SnGeO4 (Pmmm)
functional: rigid-ion Morse (force field)
volume: 10.7 Å³ per atom

SnSiGe2O8 (P-1)
functional: DFT-LDA
remark: doubtful: it includes the strain energy of another functional's geometry
energy of mixing from SnSi3O8 and SnGe3O8 in the C2/m structure: 10.34 meV/atom

TiZrO4 (P21/c)
functional: MACE-MPA-0 (machine-learned potential)
energy of formation: -3.30 eV per atom
lab value: TiZrO4 (Pbcn): formation enthalpy -2024.1 kJ/mol (298 K)

rhombohedral GeCrTe₃ (R3̄, #148)
functional: PBE+D3(BJ)
volume: 26.5 Å³ per atom
lab value: volume 27.36 Å³/atom (270 K, diffraction)